We ran Boltzmann equation in PET-MAD (on a structure that the potential relaxed and DFT didn't) on SrZn₂As₂ (strontium zinc arsenide) [P3̄m1] (temperature: 300, grain: 50) and found that its mean phonon thermal conductivity κph at 300 K from the Peierls-Boltzmann equation with a learned interatomic potential is 4.70 W/mK, its MLIP-BTE lattice thermal conductivity κL in the best-conducting direction at 300 K is 5.20 W/mK, its κL along the lowest-κ direction at 300 K (MLIP, BTE) is 3.70 W/mK, its κL,max/κL,min at 300 K (MLIP, BTE) is 1.43, its mean phonon thermal conductivity κph at 300 K for isotopically pure material (Boltzmann transport, machine-learned force field) is 4.80 W/mK and its mean frequency-normalised phonon linewidth at 300 K from MLIP-based Boltzmann transport is 2.4 %.

When intermetallic LuAg₄ [I4/m] is calculated with r2SCAN meta-GGA, the volume is 19 Å3/atom. Measurements on it find a volume of 18.50 Å³/atom (diffraction).

When BiSn₂Te₂ (bismuth tin telluride) [R3m] is calculated with r2SCAN meta-GGA, the calculated density is 7.32 g/cc, the cohesive energy Ec is 2.73 eV per atom and the density of states at the Fermi level is 0.514 per eV per atom.

When Mo₄Rh₃B₄ (molybdenum rhodium boride) [Fmmm] is calculated with GGA-PBE, the calculated density is 9.15 g/cc, the E_hull (compound itself excluded from the hull) is 351 meV atom⁻¹, the cohesive energy Ec is 6.21 eV per atom and the density of states at the Fermi level is 0.59 per eV per atom.

We ran r²SCAN+rVV10, from the optical spectrum on intermetallic Na₅Bi₄ [Immm] and found that its ħω_p (Drude) is 5.40 eV.

When GaAlO₃ (gallium aluminum oxide) [R3c] is calculated with a calculation of effective masses (r²SCAN on HSE06's structure, without spin-orbit coupling), the effective hole mass mh* along the direction of smallest mass is 1.85 m_0, the hole effective mass in the heaviest direction is 2.62 m_0, the vertical energy spacing from the valence band edge to the next band below is 0.21 eV, the minimum energy separation to the next conduction band for states near the CBM is 3.05 eV and the smallest energy separation to the next band among states near the valence band maximum is 0.00 eV.

When monoclinic yttrium nickelate is calculated with r²SCAN+U, the theoretical bandgap energy is 0.3 eV.

When K₂NiAs₂ (potassium nickel arsenide) [Cmcm] is calculated with derived from perturbation theory for the dielectric response (r²SCAN), the largest principal refractive index is 3.26 and the mean Born dynamical charge on Ni is -0.23 e.

When cubic barium metatitanate is calculated with r²SCAN, averaged at 300 K, the avg. mh* is 1.942 m_0.

When ScMgIrPt [F-43m] is calculated with r2SCAN meta-GGA, the formation energy per atom is -1.0 eV per atom.

We ran r2SCAN meta-GGA on TiPtSi (titanium platinum silicide) [Pnma] and found that its calculated density is 10.17 g/cc, its cohesive energy Ec is 6.08 eV per atom and its density of states at the Fermi level is 0.14 per eV per atom.

We ran r2SCAN meta-GGA on Mg₂Pt₄Si (magnesium platinum silicide) [P4/mmm] and found that its volume is 16 Å3/atom.

When intermetallic Cs₉Au₂ [R3̄] is calculated with r2SCAN meta-GGA, the volume is 96 Å3/atom.

When yttrium oxide bromide (YOBr) [P4/nmm] is calculated with optB86b-vdW, the calculated density is 5.14 g/cc and the E_hull (compound itself excluded from the hull) is -100 meV atom⁻¹.

When Sr₄InGe₃ (strontium indium germanide) [Pmm2] is calculated with r2SCAN meta-GGA, the current spin polarisation (positive for majority spin) is 0.0 %.

When NiAs-type nickel polonide is calculated with r2SCAN meta-GGA, the total magnetic moment per atom is 0.0 Bohr magnetons per atom.

When Pb2GeTeSe2 [P3m1] is calculated with r²SCAN+rVV10, the formation energy per atom is -0.4 eV per atom.

When intermetallic Rh₃Ga₂Pb [P6/mmm] is calculated with r²SCAN+rVV10, the calculated density is 10.39 g/cc, the E_hull (compound itself excluded from the hull) is 98 meV atom⁻¹, the cohesive energy Ec is 4.88 eV per atom and the density of states at the Fermi level is 0.25 per eV per atom.

We ran r2SCAN meta-GGA on intermetallic LiIrBeAl [F4̄3m] and found that its calculated density is 8.08 g/cc, its E_hull (compound itself excluded from the hull) is 84 meV atom⁻¹, its cohesive energy Ec is 4.57 eV per atom and its density of states at the Fermi level is 0.29 per eV per atom.

We ran PBEsol, from the optical spectrum on intermetallic Sr₃Tl₁₃ [Im3̄m] (wavelength: 532, thickness: 10) and found that its ħω_p (Drude) is 4.63 eV.

We ran BEEF-vdW, an upper bound on lithium aluminum hexafluoride (Li₃AlF₆) [R3] and found that its polar well depth is 8.9 meV atom⁻¹ and its barrier height ΔE for switching the polarization from +P to −P is 17.3 meV atom⁻¹.

We ran r2SCAN meta-GGA on stannous selenide (SnSe) [Ama2] and found that its volume is 28 Å3/atom. In the lab, SnSe (Fm-3m) shows a volume of 27.27 Å³/atom (diffraction).

When Na₅Li₄Ta₃S₁₂ (sodium lithium tantalum sulfide) [I4̄2m] is calculated with r2SCAN meta-GGA, the formation energy per atom is -1.3 eV per atom.

When Rb2CuRhBr6 [R-3] is calculated with r2SCAN meta-GGA, the optical dielectric constant is 9.34.